First-principles data

DFT-HSE06 predicts that an ultrathin sheet of SnGeSb4Te8 (remark: doubtful: the k-points may have missed a band edge, or a crossing of bands) has a computed VBM–CBM gap of 0.35 eV.

GLLB-SC predicts that wurtzite cadmium(II) selenide (keeping the CdS lattice) has a computed VBM–CBM gap of 1.74 eV. In experiments on unstrained CdSe (wurtzite, P63mc), the band gap is 1.73 eV.

PBE0@PBE gives LiBiO3 (lithium bismuthate) (R3c) (keeping the LiNbO3 lattice) a computed VBM–CBM gap of 2.82 eV. In the lab, unstrained LiBiO3 (Pccn) shows an optical gap of 1.8 eV (diffuse reflectance).

HSE06+D3(BJ)-ATM predicts that Ba2ScTaO6 (P4/mmm) (-3.6% isotropic strain within the (001) plane) has a computed VBM–CBM gap of 2.38 eV. In experiments on unstrained Ba2ScTaO6 (Fm-3m), the band gap is 4.66 eV (powder, diffuse reflectance).

HSE06@PBE gives Cd3Zn3S4Se2 (P3m1) (-1% biaxial strain in the (0001) plane) a computed VBM–CBM gap of 1.49 eV.

r2SCAN+rVV10 gives Ca2FeSbO6 (P21/m) (P = 4.5 GPa) (remark: not the ground state) a computed VBM–CBM gap of 0.42 eV.

WC predicts that Ta2O5 (tantalum(V) oxide) (Pmmn) (-1.2% isotropic strain within the (001) plane) has a computed VBM–CBM gap of 2.23 eV. Experimentally, unstrained Ta2O5 (phase not stated) has a band gap of 4.0 eV.

HSEsol predicts that InBiGaAlSb4 (C2) has a computed VBM–CBM gap of 0.00 eV.

HSE06@PBE gives Li4Hg2SiGeO8 (Pm) a computed VBM–CBM gap of 2.90 eV.

DFT-PBE predicts that Au2O3 (Fdd2) has a computed VBM–CBM gap of 0.98 eV.

RPBE gives Li2Pb (Fm-3m) a computed VBM–CBM gap of 0.00 eV.

PBE0 predicts that ordered Ge0.5Si2.5N4 (Pm) (-1.2% isotropic strain within the (100) plane) has a computed VBM–CBM gap of 6.51 eV.

GW (G₀W₀@PBEsol) gives zinc-blende CdS (F-43m) a computed VBM–CBM gap of 1.88 eV. Experimentally, it has a band gap of 2.42 eV (sphalerite, 298 K).

DFT-r2SCAN gives LaTaO4 (lanthanum orthotantalate) (Cmc21) a computed VBM–CBM gap of 3.85 eV.

DFT-r2SCAN predicts that Na2LiAlH6 (Fm-3m) (-2% uniaxial strain along [110]) has a computed VBM–CBM gap of 3.34 eV.

DFT (LDA) predicts that Pb2ZrHfO6 (P4mm) has a computed VBM–CBM gap of 2.08 eV.

GW (G₀W₀@LDA) predicts that tetragonal hafnium dioxide (+0.5% isotropic strain within the (001) plane) has a computed VBM–CBM gap of 6.44 eV. As measured, unstrained HfO2 (phase not stated) has a band gap of 5.8 eV (approximate value).

vdW-DF-cx gives AgCuPdSn (Pm) a computed VBM–CBM gap of 0.00 eV.

HSE06@PBE predicts that SnGeSi2O8 (P2/m) (+1% uniaxial strain along [010]) has a computed VBM–CBM gap of 3.94 eV.

DFT-PBEsol gives PtNiGeSi (Pmn21) (+0.75% shear deformation between [100] and [010]) a computed VBM–CBM gap of 0.00 eV.

DFT-PBEsol gives Hf3VO8 (P-4m2) a computed VBM–CBM gap of 0.00 eV.

HSE06@PBE gives ordered In1.5Ga0.5O3 (R3) (under uniaxial strain of -1.2% in the [0001] direction) a computed VBM–CBM gap of 2.70 eV.

DFT-r2SCAN gives PbLaAlO4 (I4mm) a computed VBM–CBM gap of 2.76 eV.

revTPSS gives TaW3O8 (Pmmm) (-0.75% biaxial strain in the (100) plane) a computed VBM–CBM gap of 0.00 eV.

DFT-PBEsol predicts that tetragonal BaTiO3 (P4mm) (+1% biaxial strain in the (100) plane) has a computed VBM–CBM gap of 1.84 eV. In experiments on unstrained BaTiO3 (P4mm), the band gap is 3.1 eV (powder, diffuse reflectance).

DFT (LDA) gives Ag3Sb (Pm-3m) (P = 15 GPa) a computed VBM–CBM gap of 0.00 eV. Experiment gives Ag3Sb (phase not stated) at ambient pressure a band gap of 0 eV (metallic, no gap).

PBE+D3(BJ) predicts that AgGaO2 (silver gallate) (P3m1) has a computed VBM–CBM gap of 0.00 eV. In the lab, AgGaO2 (β, cristobalite type) shows a band gap of 2.18 eV.

DFT (LDA) gives an ultrathin sheet of Bi3InSeSTe4 a computed VBM–CBM gap of 0.64 eV.

DFT-PBE predicts that V3Mn (Cmmm) (+2.4% [001] uniaxial strain, lateral dimensions fixed) has a computed VBM–CBM gap of 0.00 eV.

DFT-PBEsol predicts that Ba2MgCrO6 (P4/mmm) has a computed VBM–CBM gap of 0.00 eV.

DFT-r2SCAN gives MgGePb2N4 (C2) a computed VBM–CBM gap of 0.15 eV.

DFT-HSE06 predicts that Ga2Al2SbPAs2 (Aem2) (-1.5% isotropic strain within the (010) plane) has a computed VBM–CBM gap of 1.34 eV.